According to r2SCAN, MnNi₃ (I4/mmm) (remark: doubtful) has a volume per atom of 11.2 A^3/atom. In experiments on MnNi3 (Pm-3m), the volume is 11.60 Å³/atom (diffraction). According to r2SCAN, the point defect Br(Se) (4-fold site) in CaCr₂Se₄ (P2/m) (1/16 substitution) has a theoretical maximum gap around the Fermi energy of 0.739 eV and a theoretical electronic gap between occupied and empty levels of 0.000 eV. At the r2SCAN level, PbGe2Se3 (Cmcm) shows a mean Ge–neighbor distance (6 nearest neighbors) of 2.881 Å. At the r2SCAN level, the (001) facet of CaInF₆ (Fm-3m) (t_film = 12.9 Å) shows an E_surf of 0.30 J/m². At the PBEsol level, the point defect In(Pd) in 1T-PdTe₂ (1/9 substitution) shows a ΔE_sub of 1.11 eV. At the r2SCAN level, the (111) facet of Hf₃Si (Pm-3m) (t_film = 7.3 Å) shows an E_surf of 1.75 J/m². According to r2SCAN, SnGe₉Si₆ (R3m) has an a of 3.986 Å and a c-axis lattice parameter of 78.27 Å. According to HSE12, the (100) facet of In₂AlN₃ (I-4m2) (t_film = 5.1 Å) has a theoretical electronic band gap of 1.66 eV.